First-principles data

Formula, Space group, Case, experiment, Method, Remark, Result
Cd3Al7B12, P-6m2, -, -, DFT (r2SCAN), -, magnetic moment per atom 0.00 μB per atom
Zr2Co3Sn2, Pn-3m, -, -, DFT (r2SCAN), -, compression modulus 138 GPa
CdNiFe15Ge7O32, Cm, -, -, r²SCAN+U, -, ΔHf -1.68 eV/atom
ScHfAsP, R3m, -, -, r²SCAN+rVV10, -, magnetic moment per atom 0.00 μB per atom
CuIn2PSe2, I-4m2, -, -, r²SCAN+rVV10, -, magnetic moment per atom 0.00 μB per atom
LaReO4(CO3), Iba2, -, -, hybrid DFT (HSE06), -, calculated direct band gap 4.78 eV
paracostibite CoSbS(0 0 1) surface, -, spin-restricted, -, DFT (r2SCAN), -, E_surf 0.79 J/m2
(NH4)6Tl3Mg8RuF27, R-3, -, -, hybrid DFT (HSE06), -, mean atomic volume 9.0 Å³ per atom
Mn3Co2As5(10-10) surface, P63/mmc, -, -, DFT (r2SCAN), -, E_surf 1.07 J/m2
Al6GeTcSi16O42(O2)3, P1, -, -, r²SCAN+rVV10, -, mean atomic volume 12.0 Å³ per atom
KCuTeO5(0 1 1) surface, P21/m, -, -, r²SCAN+rVV10, may be polar, E_surf 0.65 J/m2
Ti3Cr2Ge3, P63/mcm, -, -, DFT (r2SCAN), -, magnetic moment per atom 0.00 μB per atom
Ti2AsTe, P-6m2, -, -, DFT (r2SCAN), -, compression modulus 85 GPa
CsPt6Te2, P4/mmm, -, -, r²SCAN+rVV10, -, magnetic moment per atom 0.00 μB per atom
orthorhombic MoB, -, -, "MoB (I41/amd): bulk modulus 311 GPa (powder, angle-dispersive X-ray diffraction in a diamond anvil cell)", DFT (r2SCAN), -, compression modulus 324 GPa
SrPoO3(0001) surface, R-3, -, -, DFT (r2SCAN), -, E_surf 0.37 J/m2
CsKAgNbS4, Fdd2, -, -, r²SCAN+rVV10, -, density 3.51 g/cm^3; cohesive energy of the solid 4.16 eV/atom
Ca3Ir8Ge4As4, P4/mmm, -, -, DFT-PBEsol, -, magnetic moment per atom 0.00 μB per atom
AgCu2PS4, Pmn21, interstitial H atom (H(i)), -, "the study of a defect (r²SCAN, against HSE06's band edges)", -, "energy of formation of the defect with the Fermi energy at the gap centre, in the growth limit that favours it 2.04 eV"
Y3Bi5O12, Fmm2, -, -, DFT (r2SCAN), -, mean atomic volume 16.7 Å³ per atom
Sm3Cu3Sb4, I-43d, -, -, r²SCAN+rVV10, -, density 8.44 g/cm^3; decomposition energy ΔEd (compound minus competing phases) -13 meV atom⁻¹
PbBi2Sc2SnO12, Cmm2, -, -, r²SCAN+rVV10, -, compression modulus 174 GPa
LaPrNi8Ru2, Pmma, -, -, DFT (r2SCAN), -, compression modulus 141 GPa
CoIrGa2, Fm-3m, spin-restricted, -, r²SCAN+rVV10, -, shear modulus 61.3 GPa; Young's modulus 169 GPa
Ba7Hf4O13(O2)2, C2/c, -, -, r²SCAN+rVV10, -, magnetic moment per atom 0.00 μB per atom
Ca3MgAl8, P-4m2, -, -, DFT (r2SCAN), -, magnetic moment per atom 0.00 μB per atom
In4Ga2O9, C2/m, -, -, hybrid DFT (HSE06), -, magnetic moment per atom 0.00 μB per atom
CuAlSeS, I212121, -, -, DD-r²SCANH with spin-orbit coupling, -, minimum direct energy gap less the fundamental gap with the dielectric-dependent hybrid DD-r²SCANH 0.00 eV
CsLi2TlTiO4, Pbam, -, -, r²SCAN+rVV10, -, compression modulus 53 GPa
Mn3Cu(1 0 4) surface, P4/nmm, -, -, DFT (r2SCAN), -, work function Φ 4.32 eV
Hf3N4, I4/mmm, (100) surface, -, DFT (r2SCAN), -, E_surf 1.13 J/m2
RbCrO2, R-3m, -, -, DFT (r2SCAN), -, magnetic moment per atom 0.00 μB per atom